Compound & Symmetry & Case & experiment & Method & Remark & Result \\
\hline
TaMo4 & I4/mmm & - & - & r²SCAN & - & B_0 261 GPa \\
Se3Y2 & No. 71 & - & - & r²SCAN & - & magnetization M 0.0 μB per atom \\
ScSn2 & No. 180 & (11-20) surface & - & r²SCAN & - & surface energy per unit area 0.8 J m-2 \\
La8MoO48Sb7Ti7W & No. 149 & - & - & r²SCAN & - & calculated density 5.64 g/cc; energy above the lowest-energy combination of other phases 35 meV atom⁻¹; E_coh per atom 6.03 eV atom⁻¹ \\
Hf2N2Po & No. 115 & - & - & r²SCAN & - & G 31 GPa; Young modulus 85 GPa \\
PbPt2Sm3Y2 & No. 121 & - & - & r²SCAN & - & mean atomic volume 27 Å^3/atom \\
O6PbPtSn & No. 102 & - & - & HSE & - & calculated E_g^dir 2.10 eV; bandgap calculated with spin–orbit coupling (SOC) 1.93 eV \\
CoMoP & No. 189 & - & - & r²SCAN & the magnetic order is undecided & largest atomic magnetic moment 0.23 μB; magnetization 0.06 T; magnitude of the spin polarization at the Fermi level 21 %; energy advantage of parallel spin alignment over the best alternative arrangement 1 meV per magnetic atom \\
Ir4Ga8B & I41/acd & - & volume 14.76 Å³/atom (diffraction) & r²SCAN & - & mean atomic volume 15 Å^3/atom \\
B8PtTa7 & No. 59 & compare: mixture & - & GGA-PBEsol & - & volume calculated with the PBEsol functional 10.96 Å^3/atom; formation energy calculated with the PBEsol functional -0.835 eV atom⁻¹ \\
As2B9NaP8 & No. 21 & - & - & r²SCAN & - & magnetization M 0.0 μB per atom \\
pyrite-type O2Si & No. 205 & - & O2Si (phase not stated): size of the birefringence 0.009; O2Si (quartz, P3121): refractive index 1.555 (average index) & PBE0, of the electrons alone, at long wavelengths & - & real part of the refractive index 1.913; birefringence Δn 0.000 \\